| Crystal | Space group | System | Method | Remark | Result | measured |
|---|---|---|---|---|---|---|
| Ti3SnC | Pm-3m, no. 221 | - | r2SCAN | - | ρ_calc 6.000 g/cc; average nearest-neighbor distance 2.293 angstrom; lattice parameter a 4.234 angstrom; average distance from the Sn site to its 12 nearest neighbors 2.994 angstrom | - |
| ordered Sb2S1.5Se0.5Te | R3m, no. 160 | - | r2SCAN+D3(BJ) | - | lowest optical phonon frequency at Γ (imaginary shown as negative) 12.89 cm-1 | - |
| Na2ZnSiTe4 | I-4, no. 82 | - | r2SCAN | - | cell volume per atom 33 Å3/atom | - |
| MoAl | Cmcm | - | PBEsol | - | cell volume per atom 15 Å3/atom | - |
| ordered Cd0.2Zn0.8S0.6Te0.4 | R3m, no. 160 | under biaxial strain of -0.75% in the (11-20) plane | HSE06 | - | ε⊥ (normal to the (11-20) plane) 0.644 % | - |
| YbPtSb | F-43m, no. 216 | - | optB86b-vdW | - | near-Fermi-level density of states (DOS, window half-width ≈ 0.4 eV) 0.670 states/eV per atom | - |
| CsIrS2 | R3m | - | HISS | - | calculated bandgap 2.9 eV | - |
| Sr2PbGeO4 | Pmm2 | - | PBEsol | - | maximum phonon frequency at Γ (simulation cell) 715.9 cm-1 | - |
| CuGaSeS | Cc | - | vdW-DF3-opt2 | doubtful: it includes the strain energy of another functional's geometry | formation energy -0.6 eV atom⁻¹ | - |
| MoSnO4 | P213 | - | r2SCAN+rVV10 | - | formation energy -1.9 eV atom⁻¹ | - |
| MgHgSiGeP4 | I-4 | - | LDA | - | calculated bandgap 1.3 eV | - |
| KInRuH6 | P312, no. 149 | - | r2SCAN | doubtful | hole eff. mass (directional harmonic avg.) 4.036 m_0 | - |
| LaYGaZn | F-43m, no. 216 | - | PBEsol | - | lowest optical phonon frequency at Γ (imaginary shown as negative) 108.9 cm-1; EPC constant λ 0.584; electron mean free path λ (300 K) 4.634 nm | - |
| Fe4CoSn | P4/mmm, no. 123 | - | PBEsol | - | cell volume per atom 12 Å3/atom | - |
| YAlF6 | Fm-3m, no. 225 | under biaxial strain of +3% in the (001) plane | BLYP | - | static εr 6 | - |
| L12 Ni3Mn | Pm-3m | - | PET-OMat-S (machine-learned potential) | without LO-TO splitting | highest optical phonon frequency at Γ 287 cm-1 | - |
| HfIrCoAl | F-43m, no. 216 | - | optB86b-vdW+SOC | - | near-Fermi-level density of states (DOS, window half-width ≈ 0.2 eV) 0.390 states/eV per atom; largest atomic spin magnetic moment 0.913 Bohr magnetons; maximum absolute local orbital moment 0.023 Bohr magnetons | - |
| BaCd3Se4 | P6_3/mmc, no. 194 | - | r2SCAN | - | calculated bandgap 1.0 eV | - |
| ordered In0.4Al0.6Sb | I-4m2, no. 119 | - | PBEsol | - | B0 49 GPa | - |
| Ni6SiAs | P4/mmm, no. 123 | using the Ni6SiSb cell parameters | WC | - | calculated bandgap 0.0 eV | - |
| ordered YAl0.5In0.5I4 | P-1, no. 2 | - | rVV10 | - | cell volume per atom 42 Å3/atom | - |
| ScZr3Ge2 | P-4m2, no. 115 | - | PBEsol | - | resistivity–mean free path product in the basal plane 11.71 10⁻¹⁶ Ω m²; c-axis resistivity scaling figure of merit (ρ0λ) 24.42 10⁻¹⁶ Ω m²; νH 0.273; aggregate compressional wave velocity VP 5.471 km/s; aggregate shear-wave velocity VS 3.057 km/s; Debye temperature (elastic) 376.8 K | - |
| ordered Sn0.25Si0.75 | P-4m2, no. 115 | under an applied pressure of 1 GPa | GFN1-xTB (tight binding) | - | lowest optical phonon frequency at Γ (imaginary shown as negative) 68.83 cm-1 | - |
| K4InI3Br2 | C2/m, no. 12 | - | r2SCAN+D4 | without LO-TO splitting | highest optical phonon frequency at Γ 129 cm-1 | - |
| rock-salt ZnO | Fm-3m, no. 225 | +1% axial strain in the [001] direction | rigid-ion Morse (force field) | without LO-TO splitting | highest optical phonon frequency at Γ 343 cm-1 | unstrained ZnO (P63mc): highest zone-centre phonon 551.7 cm⁻¹ (single crystal, 10 K, inelastic neutron scattering) |
| YGe3 | Cmcm | +2% uniaxial strain along [010] | PBEsol | - | near-Fermi-level density of states (DOS, window half-width ≈ 0.2 eV) 0.300 states/eV per atom; strain energy 3.018 meV per atom; applied uniaxial stress (σ > 0 for tension) 2.406 GPa | - |
| CuCdInS3 | Cm, no. 8 | - | LDA | - | VRH shear modulus G 23.43 GPa; Hill-averaged Young's modulus 64.08 GPa; νH 0.367; aggregate compressional wave velocity VP 4.733 km/s; aggregate shear-wave velocity VS 2.167 km/s | - |
| Co3Zn | P4/mmm, no. 123 | - | MACE-MPA-0 (machine-learned potential) | - | cell volume per atom 12 Å3/atom | - |
| ZrWSn2Se4S4 | P-1 | - | PBEsol | - | aggregate shear-wave velocity VS 1.884 km/s; Debye temperature (elastic) 215.7 K | - |
| Hf2NbTe2 | I4/mmm, no. 139 | - | HSE06+D3(BJ) | - | cell volume per atom 22 Å3/atom | - |
| Na3BiSe4 | Cmmm, no. 65 | - | HSE06 | doubtful | near-Fermi-level density of states (DOS, window half-width ≈ 0.2 eV) 0.329 states/eV per atom | - |
| 9R-ZnS | - | - | PBEsol | - | cell volume per atom 19 Å3/atom | ZnS (16-layer polytype, P63mc): volume 19.78 Å³/atom (diffraction) |